How well do first-principles methods describe NdMgGa (P-62m)?

Volume. Experiment gives 24.05 Å³/atom (diffraction). Calculations give 24.2 Å³/atom with r²SCAN.